With RPBE, we obtain for ReOs in P-6m2 (compare: elements) an electronic band gap from the Hammer–Hansen–Nørskov (RPBE) functional of 0.00 eV.
With r2SCAN, we obtain for V<sub>Ir</sub><sup>×</sup> in Ga<sub>5</sub>Ir<sub>3</sub> in P-4n2, #118 (Ir-rich) an energy of formation of 2.0 eV.
Calculations on V<sub>5</sub>Ge<sub>3</sub> in I4/mcm, #140 with r2SCAN+rVV10 yield a total magnetic moment per atom of 0.0 μB per atom.
Calculations on V<sub>4</sub>SrO<sub>8</sub> in C2/m, #12 with r2SCAN+U (remark: the magnetic order is undecided) yield a largest local moment of 1.43 Bohr magnetons, a magnetization of 0.39 T and an energy of the lowest non-ferromagnetic order relative to the ferromagnetic state of 0.0 meV per magnetic atom.
With the study of doping limits (r2SCAN+rVV10, against HSE06's band edges), we obtain for BiGeSe<sub>3</sub> in P-31m, #162 an E<sub>pin</sub>(p-type) − E<sub>VBM</sub> of -0.28 eV.
When Lu2O2S (P-3m1) is measured, the band gap is 4.48 eV (powder, diffuse reflectance). Calculations on Lu<sub>2</sub>O<sub>2</sub>S (lutetium oxysulfide) in P-3m1, #164 with r2SCAN+rVV10 yield a calculated energy gap of 3.5 eV.
Calculations on the (130) surface of Ta4SiC2 in Cmcm with BEEF-vdW, on RPBE's structures yield a CO adsorption energy (BEEF-vdW) of -1.53 eV.
With r2SCAN+rVV10, we obtain for the (102) surface of stannite InZn<sub>2</sub>CuS<sub>4</sub> in I-42m, #121 a γ<sub>surf</sub> of 0.7 J m⁻².